{"compound": "Cd4ZnSe4Te", "space_group": "Cm", "system": "neutral Se vacancy (site 2 of 4), 30-atom cell", "method": "PBEsol0", "theoretical widest gap near the Fermi level [eV]": 2.458, "theoretical gap between filled and empty levels [eV]": 2.458}
{"compound": "δ-SrSiO3", "system": "Fe_Si (site 3 of 3), 1/6 substitution", "method": "HLE17", "remark": "doubtful: the run may have ended in a false, metastable or unconverged electronic or spin state", "theoretical widest gap near the Fermi level [eV]": 3.364, "theoretical gap between filled and empty levels [eV]": 1.487}
{"compound": "TiGaF5", "space_group": "C2/c", "method": "HSE06", "theoretical widest gap near the Fermi level [eV]": 3.201, "theoretical gap between filled and empty levels [eV]": 3.201}
{"compound": "Ge2AlTaO6", "system": "sheet", "method": "rSCAN", "theoretical widest gap near the Fermi level [eV]": 3.173, "theoretical gap between filled and empty levels [eV]": 3.173}
{"compound": "As2Se3", "space_group": "C2/m", "system": "Te_As (3-fold site), with 8.33% tellurium", "method": "r²SCAN+rVV10", "theoretical widest gap near the Fermi level [eV]": 0.437, "theoretical gap between filled and empty levels [eV]": 0.000, "experiment": "undoped As2Se3 (amorphous): optical gap 1.73 eV (300 K, bulk glass)"}
{"compound": "Sr3ScRhO6", "space_group": "R-3c", "method": "HSE06", "theoretical widest gap near the Fermi level [eV]": 4.210, "theoretical gap between filled and empty levels [eV]": 4.210}
{"compound": "SnSe", "space_group": "I4/m", "system": "Cu substituting for Sn, 1 in 12", "method": "HSE06", "theoretical widest gap near the Fermi level [eV]": 1.257, "theoretical gap between filled and empty levels [eV]": 0.000, "experiment": "undoped SnSe (Pnma): band gap 0.9 eV (indirect)"}
{"compound": "BiAs3Se6", "space_group": "P21/m", "system": "Br_Se (site 2 of 6), 1/24 substitution", "method": "HSE06", "theoretical widest gap near the Fermi level [eV]": 0.774, "theoretical gap between filled and empty levels [eV]": 0.000}
{"compound": "LaNbO4", "space_group": "I41/a", "method": "r²SCAN0", "theoretical widest gap near the Fermi level [eV]": 6.879, "theoretical gap between filled and empty levels [eV]": 6.879, "experiment": "LaNbO4 (C2/c): optical gap 4.35 eV (from a fit that allows for excitons, at an unstated temperature, by diffuse reflectance, on a powder)"}
{"compound": "Na4NpO5", "space_group": "I4/m", "system": "Cl substituting for O (6-fold site), 1 in 20", "method": "PBEsol", "theoretical widest gap near the Fermi level [eV]": 1.477, "theoretical gap between filled and empty levels [eV]": 0.000}
{"compound": "2H-CuAlO2", "system": "As_Al, 1/8 substitution", "method": "HSE06", "theoretical widest gap near the Fermi level [eV]": 2.443, "theoretical gap between filled and empty levels [eV]": 2.443}
{"compound": "CaMoO4", "space_group": "I41/amd", "system": "V_Ca^{0}, 48 atoms per supercell", "method": "PBEsol", "theoretical widest gap near the Fermi level [eV]": 3.766, "theoretical gap between filled and empty levels [eV]": 0.000, "experiment": "undoped CaMoO4 (I41/a): band gap 3.87 eV (powder, optical band gap)"}